formula & symmetry & system & functional & remark & result & expt. \\
\hline
Fe2Co2PdPtMnNi & R3m & - & optB86b-vdW & - & calculated VBM–CBM gap 0.00 eV & - \\
ZrWSn₂S₄ (zirconium tungsten tin sulfide) & P6̄m2, No. 187 & +0.75% biaxial strain in the (0001) plane & DFT (LDA) & - & calculated VBM–CBM gap 0.00 eV & - \\
LaHF & F4̄3m, No. 216 & at 12 GPa & DFT-PBEsol & - & electronic density of states near the Fermi level (within about 0.2 eV) 0.386 states/eV per atom; mean Fermi speed 4.714 10⁵ m/s & - \\
Pb₂HfZrO₆ (lead hafnium zirconium oxide) & Pmm2, No. 25 & - & DFT-PBEsol & without LO-TO splitting & maximum zone-center phonon frequency (no LO-TO splitting) 725 cm⁻¹ & - \\
Cu₂GaAlO₄ (copper gallium aluminum oxide) & P3̄m1, No. 164 & +0.5% uniaxial strain along [11-20] & DFT-PBEsol & - & conduction-band effective mass 0.54 mₑ & - \\
ScAl₂B₃N₆ & Amm2, No. 38 & - & DFT (LDA) & doubtful: it includes the strain energy of another functional's geometry & ΔHf -1.21 eV per atom & - \\
Pb₆Sn₂Se₃Te₅ & Amm2, No. 38 & +0.5% biaxial strain in the (001) plane & DFT-PBEsol & - & atomic volume 31.2 A^3/atom & - \\
AlCl₃ (aluminum chloride) & - & freestanding sheet & DFT-r2SCAN & - & calculated VBM–CBM gap 6.36 eV & - \\
SnWO5 & I4mm & - & DFT-PBE & - & lowest zone-centre optic mode frequency (negative when imaginary) -162.2 cm⁻¹ & - \\
MgCr₄Se₈ (magnesium chromium selenide) & R3m, No. 160 & on the lattice of MgCr4S8 & DFT (LDA) & - & electronic density of states near the Fermi level (within about 0.4 eV) 0.443 states/eV per atom; spin polarisation in the vicinity of the Fermi level 57.28 %; largest atomic spin magnetic moment 2.432 μB & - \\
La₅YO₉ (lanthanum yttrium oxide) & P3m1, No. 156 & - & SevenNet-0 (machine-learned potential) & - & atomic volume 16.2 A^3/atom & - \\
Au₂AgSb (gold silver antimonide) & Amm2, No. 38 & - & r2SCAN+rVV10 & doubtful & electronic density of states near the Fermi level (within about 0.2 eV) 0.292 states/eV per atom & - \\
ZrSi2C3 & I-4m2 & - & PET-OMat-S (machine-learned potential) & without LO-TO splitting & maximum zone-center phonon frequency (no LO-TO splitting) 784 cm⁻¹ & - \\
In4PSb3 & Pmm2 & - & DFT-PBE & without LO-TO splitting & maximum zone-center phonon frequency (no LO-TO splitting) 275 cm⁻¹ & - \\
CdIn & Pmmn & -3% biaxial strain in the (001) plane & DFT-PBEsol & - & atomic volume 23.0 A^3/atom & - \\
Ca2TiBiO6 & Fm-3m & - & DFT-r2SCAN & - & electronic density of states near the Fermi level (within about 0.2 eV) 0.180 states/eV per atom & - \\
SiC & P6̄m2, No. 187 & - & DFT-PBE & - & electronic density of states near the Fermi level (within about 0.2 eV) 0.286 states/eV per atom; mean Fermi speed 10.77 10⁵ m/s; relative energy E_rel (reference: P3m1 structure) 1297 meV atom⁻¹ & - \\
ZrMoN₂ (zirconium molybdenum nitride) & P6̄m2, No. 187 & +1% biaxial strain in the (0001) plane, other dimensions held & DFT (LDA) & - & electronic density of states near the Fermi level (within about 0.2 eV) 0.558 states/eV per atom; mean Fermi speed 2.696 10⁵ m/s & - \\
zincblende GaAs & - & +1.5% biaxial strain in the (001) plane & DFT-PBEsol & - & ΔE vs. the undeformed cell 3.334 meV atom⁻¹; ⟨σ∥⟩ (tension positive) 1.633 GPa & - \\
NiSBr & - & freestanding sheet, +6% uniaxial strain along a shortest lattice vector & revPBE & - & E_vac − EF 5.45 eV & - \\
SnGe & Pmna & - & DFT-r2SCAN & - & electronic density of states near the Fermi level (within about 0.2 eV) 0.069 states/eV per atom & - \\
Bi2ScAlO6 & P4/mmm & - & mBJ & doubtful & reciprocal of the direction-averaged inverse hole effective mass 1.562 mₑ & - \\
LaMnPb2 & I4/mmm & - & PET-OMat-S (machine-learned potential) & not the ground state & B0 47 GPa & - \\
CaPbTi₂O₆ (calcium lead titanium oxide) & Pmm2, No. 25 & - & LAK & doubtful: it includes the strain energy of another functional's geometry & ΔHf -3.07 eV per atom & - \\
Cu2ScGaO4 & P-3m1 & - & MACE-MPA-0 (machine-learned potential) & - & c44 25.56 GPa; Voigt-Reuss-Hill Poisson ratio ν_VRH 0.344; longitudinal sound velocity vl (polycrystalline) 6.120 km s⁻¹; transverse sound velocity vt of the polycrystalline aggregate 2.984 km s⁻¹; Debye temperature ΘD from the average sound velocity 431.0 K & - \\
HfSnS₂Se₂ & - & freestanding sheet, +3% uniaxial strain in its plane, at right angles to a shortest lattice vector, other dimensions held & DFT-HSE06 & - & calculated VBM–CBM gap 0.29 eV & - \\
BeAu₄O₆ (beryllium gold oxide) & R3̄m, No. 166 & - & DFT-PBE & - & a-axis length 6.824 Å; c 12.50 Å; crystal density 8.825 g/cm³; average nearest-neighbor distance 1.989 Å & - \\
Rb₂Mg₈YLuSb₈ & C2/m, No. 12 & +1% biaxial strain in the (001) plane & PET-OMAD-S (machine-learned potential) & - & atomic volume 29.2 A^3/atom & - \\
zincblende SiSn & - & - & PBEsol0 & - & calculated VBM–CBM gap 1.65 eV & - \\
Bi2Te3-type In₂Te₃ & R3̄m, No. 166 & - & PBE+D3(BJ) & - & crystal density 6.790 g/cm³; average nearest-neighbor distance 2.952 Å; a-axis length 4.287 Å; c 28.24 Å; ⟨dNN⟩ (In site, 6-fold coordination) 3.018 Å & a = 4.27, c = 29.65 Å (tetradymite type, high-pressure phase); In2Te3 (α, F-43m): density = 5.79 g/cm³ (300 K) \\
6R-PbI₂ & - & - & rVV10 & - & atomic volume 43.0 A^3/atom & volume = 41.84 Å³/atom (diffraction) \\
ScV2N2Br & P-6m2 & +1.5% uniaxial strain along [1-100] & optB88-vdW & - & electronic density of states near the Fermi level (within about 0.2 eV) 0.803 states/eV per atom; ΔE vs. the undeformed cell 2.142 meV atom⁻¹; uniaxial stress (tension positive) 3.452 GPa & - \\